First-principles data

Task: estimate the PBE0 result for ordered Hg0.25Mg0.75S0.5Se0.5 (space group #25).
Answer: calculated smallest direct gap 2.945 eV

Q: What does AFQMC give for ordered Si0.25Ge0.75N (space group #6)?
A: The cohesive energy is 4.794 eV/atom.

Task: estimate the r2SCAN+D3(BJ) result for RaAl2Br6 (space group #146) (fixed RaGa2Br6 cell).
Answer: mean distance to the nearest neighbour 2.474 Å and mean distance from the Al site to its 4 nearest neighbours 2.405 Å

Task: estimate the r²SCAN result for CsCl-type potassium hydride (space group #221) (-1.2% equibiaxial strain in (001)) (remark: without LO-TO splitting).
Answer: top optical phonon 458 cm⁻¹

Task: estimate the GFN1-xTB (tight binding) result for In2Al3P2As3 (space group R3m).
Answer: elastic constant C44 6.18 GPa, Poisson's ratio (Hill average) 0.394, Vickers hardness (empirical estimate) 2.197 GPa, longitudinal speed of sound in a polycrystal 4.441 km/s, transverse speed of sound in a polycrystal 1.855 km/s and elastic Debye temperature 218.2 K

Q: What does GGA-PBEsol give for Al2Se3 (space group Cc)?
A: The volume is 25 Å³ per atom.
In experiments on Al2Se3 (Cc), the volume is 24.63 Å³/atom (diffraction).

Task: estimate the CHGNet 0.3.0 (machine-learned potential) result for In4AlPAs4 (space group Imm2) (at 3 GPa).
Answer: volume 26 Å³ per atom

Task: estimate the GGA-PBEsol result for TaVN (space group #164) (fixed TaNbN cell).
Answer: resistivity from phonons at 300 K (in the basal plane) 26.43 μΩ cm, resistivity from phonons at 300 K (along c) 28.11 μΩ cm, electron-phonon coupling constant λ 0.444 and electrons' mean free path at 300 K 4.754 nm

Q: What does PET-OMat-S (machine-learned potential) give for CoVO3 (space group R-3) (remark: without LO-TO splitting)?
A: The top optical phonon is 619 cm⁻¹.

Task: estimate the r²SCAN result for Nb2W3Al (space group #166).
Answer: density of states within about 0.2 eV of the Fermi level 0.501 states/eV per atom, Drude plasma energy (in the basal plane) 4.413 eV, resistivity times mean free path, ρλ (mean over directions) 12.92 10⁻¹⁶ Ω m², resistivity times mean free path, ρλ (in the basal plane) 12.40 10⁻¹⁶ Ω m² and resistivity times mean free path, ρλ (along c) 14.09 10⁻¹⁶ Ω m²

Task: estimate the GGA-PBEsol result for GeSiO4 (space group Cmmm).
Answer: lowest optical phonon at the zone centre (negative if imaginary) 174.7 cm⁻¹, mean lattice thermal conductivity at 300 K 50.39 W/(m K) and mean lattice thermal conductivity at 300 K with a single isotope of each element 52.81 W/(m K)

Task: estimate the r²SCAN result for AlGa4P4Sb (space group R3m).
Answer: energy of formation -0.4 eV per atom

Task: estimate the GGA-PBEsol result for CsAuCdTe2 (space group #67).
Answer: lowest optical phonon at the zone centre (negative if imaginary) -26.59 cm⁻¹

Task: estimate the r²SCAN result for Mg2Co3Ga (space group R-3m).
Answer: energy of formation -0.2 eV per atom

Q: What does r2SCAN+D3(BJ)-ATM give for CaMgC3 (space group #31)?
A: The mean electronic relative permittivity is 5.848 and the long-wavelength refractive index (mean over directions) is 2.418.

Q: What does r2SCAN+D3(BJ) give for SbSe (space group #164)?
A: The density is 5.995 g/cm³, the mean distance to the nearest neighbour is 2.841 Å, the lattice constant a is 4.078 Å, the lattice constant c is 23.16 Å and the mean distance from the Se site to its first shell of neighbours is 2.897 Å.